Simulation summary

HSE06 gives In4Al2Si3O11 (space group P21212) a ΔHf of -2.25 eV atom⁻¹.
r²SCAN+rVV10 gives LiSiON (space group No. 29) a volumetric mass density of 2.79 g cm⁻³ and a cohesive energy of 5.60 eV atom⁻¹.
HSE06 predicts that KCuHfSe3 (space group P21/m) has a ΔHf of -1.29 eV atom⁻¹.
r²SCAN predicts that the (001) surface of RbBaTa2Nb3O9 (space group P4mm) has a r2SCAN-calculated energy of nondissociative adsorption of H2 of -0.23 eV.
r²SCAN predicts that the (010) surface plane of NaYBr4 (space group No. 13) has a surface energy σ of 0.14 J/m².
In the lab, NaMgF3 (orthorhombic perovskite, Pnma) shows a bulk modulus of 75.7 GPa (single crystal, 298 K, adiabatic). r²SCAN predicts that cubic NaMgF3 has a bulk elastic modulus of 79 GPa.
r²SCAN+rVV10 predicts that Bi5As11O23 (space group P1) has a cell volume per atom of 15.5 Å3/atom.
r²SCAN+rVV10 gives BaCHF2 (space group No. 147) a cell volume per atom of 14.3 Å3/atom.
a learned potential, on a structure that the potential relaxed and DFT didn't predicts that Cd15Zn16InNTe31 (space group Cm) has an equilibrium volume V0 from ML force field relaxation only (no DFT relaxation) of 30.17 Å3/atom, a MLIP formation energy (MLIP-relaxed structure, no DFT relaxation) of -0.512 eV atom⁻¹ and a ML-potential decomposition energy (negative if stable, structure relaxed by the potential and not by DFT) of 30 meV per atom.
r²SCAN predicts that Ca2NiAlO5 (space group Ima2) has a volumetric mass density of 3.96 g cm⁻³, an E_hull (compound itself excluded from the hull) of 17 meV per atom, a cohesive energy of 5.63 eV atom⁻¹ and a DOS(EF) of 0.08 per eV per atom.
r²SCAN gives ThPd2Si2 (space group I4/mmm) a volumetric mass density of 9.32 g cm⁻³, an E_hull (compound itself excluded from the hull) of -78 meV per atom, a cohesive energy of 5.66 eV atom⁻¹ and a DOS(EF) of 0.42 per eV per atom.
Experiment gives ZrMo2 (Fd-3m) a density of 8605 kg/m³ (C15 Laves, polycrystal, theoretical density from lattice constant, XRD). r²SCAN gives C15 ZrMo2 (space group No. 227) a volumetric mass density of 8.58 g cm⁻³, an E_hull (compound itself excluded from the hull) of -106 meV per atom, a cohesive energy of 5.78 eV atom⁻¹ and a DOS(EF) of 0.50 per eV per atom.
r²SCAN predicts that LaNi2Ga (space group No. 51) has a bulk elastic modulus of 86 GPa.
r²SCAN gives SnTa2O6 (space group No. 5) a calculated E_gap of 2.30 eV.
r²SCAN predicts that Zr6In4C3H2 (space group No. 160) has a mean specific surface energy of the Wulff polyhedron of 0.87 J/m², a relative area of the most exposed facet family in the Wulff construction of 61 %, a flatness of the equilibrium crystal shape of 2.86, a Wulff shape elongation of 1, an equilibrium morphology sphericity of 0.72 and an E_form (5 nm NP) of -0.585 eV atom⁻¹.
Experimentally, CdAl2S4 (I-4) has a band gap of 3.82 eV (single crystal, 295 K, transmittance and reflectance). r²SCAN+rVV10 gives defect chalcopyrite CdAl2S4 (space group No. 82) a calculated E_gap of 3.40 eV.
r²SCAN gives CoNi3Pt2 (space group C2/m) a cell volume per atom of 12.5 Å3/atom.
a search for surface states (r²SCAN) predicts that MgSiO3 (space group Pbcn) has a calculated total extent of surface states into the band gap of 0.60 eV, a calculated band gap narrowing due to occupied surface states of 0.56 eV and a calculated extension of empty surface states into the gap from the conduction band edge of 0.04 eV.
r²SCAN gives the (331) surface plane of LiPt2Zn (space group No. 225) a WF of 4.23 eV.
r²SCAN gives hydrogen at an interstitial site in Ir2BeSi (space group No. 225) an interstitial hydrogen binding energy of -1.96 eV, a relaxation volume Ω_rel of an interstitial hydrogen atom of 4.7 Å³ and a total magnetic moment of the cell with one extra H atom relative to the pristine cell of 0.00 μ_B.
DD-r²SCANH with spin-orbit coupling predicts that Rb2Y3BO4N2 (space group R-3m) has an offset of the lowest direct gap above the band gap computed with DD-r²SCANH of 0.05 eV.
r²SCAN+rVV10 predicts that the (01-15) surface plane of Dy2Mg2NiCuBi4 (space group No. 160) (non-spin-polarized) has a surface energy σ of 0.94 J/m².
r²SCAN predicts that Cu3TaSe2S2 (space group Pmn21) has a cell volume per atom of 20.2 Å3/atom.
the study of adsorption in HSE06+D4 (starting from r²SCAN's structures) gives the (110) surface of AgScHfSe2S2 (space group P4122) (slab: large) an energy of adsorption of NH3 from the D4-corrected HSE06 hybrid functional of -1.33 eV.
r²SCAN+rVV10, against HSE06's band edges predicts that a substitutional phosphorus impurity at the sulfur site in BiW2Se2S2BrCl2 (space group No. 1) has an EA − EV of 0.32 eV and a trap depth of the deepest defect level, relative to the nearest band edge of 0.32 eV.
r²SCAN predicts that beta-CdUO4 has a bulk elastic modulus of 133 GPa.
r²SCAN predicts that CsV3O6 (space group P21/m) (remark: the magnetic order is undecided) has a maximum atomic magnetic moment μ_max of 1.04 μ_B and a net magnetization of 0.30 T.
r²SCAN predicts that BaIr4Bi12 (space group No. 204) has a cell volume per atom of 28.0 Å3/atom.
r²SCAN+rVV10 predicts that the (101) surface of Mg3ZnN2F2 (space group Imm2) has a surface energy σ of 0.98 J/m².
r²SCAN+rVV10 predicts that Cs4Zr9N12 (space group P-3m1) has a cell volume per atom of 25.0 Å3/atom.
r²SCAN+rVV10 gives Ba9Hg2Te9 (space group No. 123) a ΔHf of -1.86 eV atom⁻¹.
r²SCAN+rVV10 predicts that LiAg2SbSeS3 (space group No. 8) has a shear modulus of 11 GPa and a Young's modulus E of 30 GPa.